DFT results

Formula & Space group & Case & Theory & Ionization potential (IP) [eV] & measured \\
\hline
(110) zinc-blende cadmium sulfide surface & - & thickness t = 14.4 Å & PBEsol & 5.97 & CdS (phase not stated): ionisation energy = 6.7 eV (single crystal, (110) face, 1x1 surface) \\
CoCl$_2$ (cobalt chloride) & - & sheet & PW91 & 6.11 & - \\
(110) alpha-copper indium diselenide surface & - & thickness t = 8.2 Å & HSE06 & 5.68 & CuInSe2 (I-42d): ionisation energy = 5.65 eV (single crystal, (011) face, photoelectron spectroscopy) \\
cubic Rb$_2$SiF$_6$ (rubidium hexafluorosilicate) & Fm-3m & (110) facet, thickness t = 12.2 Å & optB88-vdW & 8.12 & - \\